At the r2SCAN level, Nb12MoW3 (I4/mmm) (+1% biaxial strain in the (001) plane) shows a mean atomic volume of 17 Å³/atom.
At the HISS level, L12 Fe3Ga (Pm-3m) (+1.5% uniaxial strain along [111]) (remark: doubtful: the cells may be in different spin or electronic states, so their differences needn't come from the stated change) shows an electronic density of states near the Fermi level (within about 0.2 eV) of 0.366 states/eV per atom, a spin polarisation of the electronic states near the Fermi level of -35.00 % and a largest single-site spin moment (m_max) of 2.934 Bohr magnetons. In the lab, unstrained Fe3Ga (Fm-3m) shows an ordered moment of 2.5 μB (for Fe).
At the HSE06 level, Al2Ga3Zr3 (Pmmm) shows a bulk modulus B0 of 106 GPa.
At the LDA level, Cs2Au2SeS5 (C2) (remark: doubtful: it includes the strain energy of another functional's geometry) shows a formation enthalpy of -0.5 eV/atom.
At the BEEF-vdW level, HfS4Se4Sn2Zr (C2/m) (remark: doubtful: it includes the strain energy of another functional's geometry) shows a formation enthalpy of -0.9 eV/atom.
At the PBEsol level, InS2Sc (R3m) (at 3 GPa) shows a mean atomic volume of 20 Å³/atom.
According to PBEsol, Sc2GeSe (P3m1) has a formation enthalpy of -1.2 eV/atom.
At the r2SCAN level, RuSn2 (P4/mmm) shows a mean atomic volume of 21 Å³/atom. When RuSn2 (I4/mcm) is measured, the volume is 19.37 Å³/atom (diffraction).
At the HSE06 level, Mg4Cd3Se5Te2 (R3m) shows an electronic density of states near the Fermi level (within about 0.4 eV) of 0.051 states/eV per atom.
At the HSE06 level, HfVCo2B6 (C2/m) shows a calculated band gap Eg of 0.0 eV.
At the TM level, lithium peroxide (LiO) (Fm-3m) shows a mean atomic volume of 8 Å³/atom. In the lab, LiO (P63/mmc) shows a volume of 8.37 Å³/atom (diffraction).
According to WC, C12H30I4N2 (C2/m) (at 6 GPa) has an electron effective mass of 0.96 m_0.
At the MACE-MPA-0 (machine-learned potential) level, Al4CoMn3 (P4/mmm) shows a bulk modulus B0 of 142 GPa.
According to PBEsol, Au4Mg3Ta (P4/mmm) has a lowest zone-centre optic mode frequency (negative when imaginary) of 46.05 cm-1.
According to r2SCAN, Hf6PdSn (P3) has a formation enthalpy of -0.3 eV/atom.
According to PBEsol, CuIr5 (P4/mmm) has a mean atomic volume of 14 Å³/atom.